Computed values

According to HSE06@PBE, perovskite lanthanum indium oxide has a calculated band gap of 4.04 eV. At the LDA level, ordered Cd₀.₅Zn₀.₅Te in #156 (uniaxial strain ε = -3% along [112̄0]) shows a calculated band gap of 0.63 eV. According to HSE06, ordered Ge₀.₈₇₅Si₀.₁₂₅ in #156 (under biaxial strain of +3% in the (0001) plane, other dimensions fixed) (remark: doubtful: the step to a band edge, which was taken from another method's bands, may not hold here) has a calculated band gap of 0.00 eV. At the HSE06@PBE level, ordered Sn₀.₅Si₀.₅O₂ in #31 (biaxially strained by -0.75% in the (100) plane) shows a calculated band gap of 4.02 eV. According to HSE06, Ruddlesden–Popper Zr₂Ba₃O₇ (using the Sr₃Zr₂O₇ cell parameters) has a calculated band gap of 4.70 eV. At the r2SCAN level, InVO4 in P-421m shows a calculated band gap of 1.14 eV. According to PBEsol+D3(BJ), AlGa₂NAs₂ in #156 (biaxially strained by -1.5% in the (0001) plane) has a calculated band gap of 0.00 eV. According to RPBE, ordered NbGa₀.₇₅Al₀.₂₅ in #47 has a calculated band gap of 0.00 eV. According to LDA, a nanosheet of zirconium chloronitride (uniaxial strain εyy = +1.5%, y in-plane and ⊥ shortest lattice vector) has a calculated band gap of 1.89 eV. At the r2SCAN+rVV10 level, C15 V₂Ta in #227 shows a calculated band gap of 0.00 eV. Experiment gives it a band gap of 0 eV (C-15, a metal, no gap). According to HSE06@PBE, zabuyelite (Li2CO3) in C2/c has a calculated band gap of 7.23 eV. Experiment gives Li2CO3 (C2/c) an optical gap of 7.5 eV (roughly, between 7.1 and 7.6 eV by the onset's assumed shape, at 295 K, by reflection electron energy loss spectroscopy). According to PBEsol, orthorhombic Al₆Mn (biaxially strained by +1.5% in the (001) plane) has a calculated band gap of 0.00 eV. In experiments on unstrained Al6Mn (Cmcm), the band gap is 0 eV (metallic, no gap).